r²SCAN run on SrPH (space group R3m) finished: cell volume per atom = 21.0 Å³/atom
r²SCAN run on 33R-SiC (space group R3m), -0.5% biaxial strain in the (11-20) plane finished: cell volume per atom = 10.2 Å³/atom [experimental value: unstrained SiC (P3m1): volume 10.34 Å³/atom (diffraction)]
HISS run on intermetallic TiAuAg2 (space group #139) (remark: doubtful: it relaxed to a cell whose proportions differ from the given one's by over 8%) finished: cell volume per atom = 18.0 Å³/atom
r2SCAN+rVV10+SOC run on intermetallic RuCo2Al3 (space group #123) finished: cell volume per atom = 11.9 Å³/atom
r2SCAN+D3(BJ) run on YBiO2I2 (space group #99), +3% biaxial strain in the (001) plane finished: cell volume per atom = 24.9 Å³/atom
GGA-PBEsol run on intermetallic Au4Zn3 (space group #139) finished: cell volume per atom = 15.8 Å³/atom
r²SCAN run on La3SbBi2 (space group #164) finished: cell volume per atom = 36.4 Å³/atom
GGA-PBEsol run on Mo2Ag2Cu (space group I4mm), +2.4% uniaxial strain along [001] finished: cell volume per atom = 15.0 Å³/atom